Task: estimate the DFT-PBE result for tetragonal Cs2NaAuCl6 (I4/mmm) (remark: doubtful).
Answer: hole effective mass (harmonic mean over directions) 2.352 m_e

Q: What does GW (G0W0@PBEsol) give for cubic Al3GaP4 (P-43m) (-0.8% equibiaxial strain in (111))?
A: The calculated band gap is 2.1 eV.

Task: estimate the DFT-PBEsol result for tetragonal PtFe3 (P4/mmm).
Answer: electronic density of states near the Fermi level (within about 0.2 eV) 0.902 states/eV per atom, spin polarisation in the vicinity of the Fermi level -58.40 % and largest single-site spin moment (m_max) 2.792 μB
Experimentally, PtFe3 (Pm-3m) has an ordered moment of 2.7 μB (for Fe).

Task: estimate the revPBE result for TaMo3 (Pm-3n).
Answer: electronic density of states near the Fermi level (within about 0.2 eV) 0.901 states/eV per atom

Task: estimate the DFT-PBEsol result for ScInAlN3 (Cm) (-3.6% biaxial strain in the (001) plane, other dimensions held).
Answer: strain energy 44.37 meV atom⁻¹ and average in-plane stress (tensile positive) -15.84 GPa

Q: What does PET-OMat-S (machine-learned potential) give for L11 NiCu?
A: The E_f is 0.0 eV per atom.

Q: What does DFT-r2SCAN give for tetragonal LiMnVF6 (P42nm) (-2.25% equibiaxial strain in (110))?
A: The strain perpendicular to the (110) plane is 1.295 %.

Task: estimate the SCAN result for monoclinic HfZrAs2P2 (Pm).
Answer: electronic density of states near the Fermi level (within about 0.4 eV) 0.151 states/eV per atom

Q: What does Stillinger-Weber (force field) give for wurtzite cadmium monosulfide (P63mc) (-1.6% equibiaxial strain in (0001))?
A: The strain energy is 5.645 meV atom⁻¹ and the average in-plane stress (tensile positive) is -2.331 GPa.

Task: estimate the DFT-PBE result for tetragonal HfZrTi2O8 (I-4) (cell parameters taken from HfZrGe2O8).
Answer: calculated Eg (direct) 3.396 eV

Q: What does DFT-PBE give for 3R-CuRhO2?
A: The volume per atom is 12 Å³/atom.
In the lab, it shows a volume of 11.71 Å³/atom (diffraction).

Q: What does CHGNet 0.3.0 (machine-learned potential) give for rhombohedral LaBiTi2O6 (R32) (under an applied pressure of 7.5 GPa)?
A: The volume per atom is 12 Å³/atom.

Q: What does DFT-PBEsol give for triclinic Cs4H4Se3SO16 (P1)?
A: The volume per atom is 17 Å³/atom.

Task: estimate the DFT (LDA) result for CuCo2GaO4 (C2/m).
Answer: shortest Co–neighbor distance in the first coordination shell 1.855 angstrom and maximum distance from Co to its first-shell neighbors 1.886 angstrom

Q: What does MACE-MPA-0 (machine-learned potential) give for tetragonal HfNbSi2O8 (I-4m2)?
A: The E_f is -3.0 eV per atom.

Q: What does PET-MAD-S 1.6 (machine-learned potential) give for orthorhombic TiMoS5 (Pmn21) (remark: doubtful: it relaxed to a cell whose proportions differ from the given one's by over 8%)?
A: The modulus of rigidity (Hill average) is 11.82 GPa and the modulus of elasticity (Hill average) is 30.76 GPa.

Q: What does DFT-PBEsol give for rhombohedral ScAl2GaO6 (R3) (+1.12% shear deformation between [1-100] and [0001])?
A: The calculated Eg (direct) is 4.440 eV.

Q: What does SevenNet-0 (machine-learned potential) give for rhombohedral Li2NbPO6 (R3)?
A: The lowest zone-center optical phonon frequency (negative if imaginary) is 55.71 cm^-1.

Task: estimate the rVV10 result for TlSbSeTe (Pmm2).
Answer: E_f -0.1 eV per atom

Q: What does PBEsol+SOC give for rock-salt SrTe (Fm-3m) (+1.6% biaxial strain in the (001) plane, other dimensions held)?
A: The hole effective mass (harmonic mean over directions) is 0.296 m_e.

Q: What does DFT-PBE give for WGe2 (I4/mmm) (at 1.5 GPa) (remark: without LO-TO splitting)?
A: The highest optical phonon frequency at Γ is 264 cm^-1.

Task: estimate the rVV10 result for tetragonal HfZr3O8 (I-42m) (under an applied pressure of 6 GPa).
Answer: me* 0.80 m_e

Q: What does DFT (LDA) give for hexagonal VSiC2 (P63mc) (uniaxial [1-100] strain of -2.25%, laterally clamped)?
A: The calculated band gap is 0.0 eV.

Task: estimate the AM05 result for hexagonal TiMoN2 (P63/mmc) (-1% equibiaxial strain in (0001)).
Answer: electronic density of states near the Fermi level (within about 0.2 eV) 0.580 states/eV per atom

Q: What does DFT-PBEsol give for tetragonal BaPb2Sn3O9 (P4/mmm) (+2% equibiaxial strain in (001)) (remark: doubtful: the gap is so narrow that the bands may be inverted)?
A: The me* is 0.16 m_e.

Task: estimate the GFN1-xTB (tight binding) result for wurtzite InP (P63mc) (at 0.5 GPa).
Answer: volume per atom 27 Å³/atom
Measurements on InP (F-43m) at ambient pressure find a volume of 25.03 Å³/atom (diffraction).

Task: estimate the SevenNet-l3i5 (machine-learned potential) result for GeSi2C2Sn (P3m1).
Answer: modulus of rigidity (Hill average) 32.98 GPa, modulus of elasticity (Hill average) 90.05 GPa, elastic stiffness coefficient c11 178.6 GPa, elastic stiffness coefficient c12 86.49 GPa, elastic stiffness coefficient c13 77.82 GPa and elastic stiffness coefficient c33 163.7 GPa

Q: What does DFT (LDA) give for MnCoPt4Al2 (R-3m) (at 15 GPa)?
A: The electronic density of states near the Fermi level (within about 0.2 eV) is 0.929 states/eV per atom, the spin polarisation in the vicinity of the Fermi level is -54.60 % and the largest single-site spin moment (m_max) is 3.423 μB.

Task: estimate the PET-MAD-S 1.6 (machine-learned potential) result for monoclinic PtPd3Si4 (Pm) (+2.4% equibiaxial strain in (010)).
Answer: volume per atom 15 Å³/atom

Q: What does PBE+D3 give for AlB5N6 (P-62m) (-3% uniaxial strain along [1-100])?
A: The hole effective mass (harmonic mean over directions) is 1.091 m_e.

Task: estimate the DFT-PBE result for palmierite-type strontium orthovanadate (remark: doubtful: it includes the strain energy of another functional's geometry).
Answer: E_f -2.9 eV per atom

Task: estimate the PET-MAD-S 1.6 (machine-learned potential) result for orthorhombic ZrTaSi2 (Cmmm).
Answer: E_f -0.4 eV per atom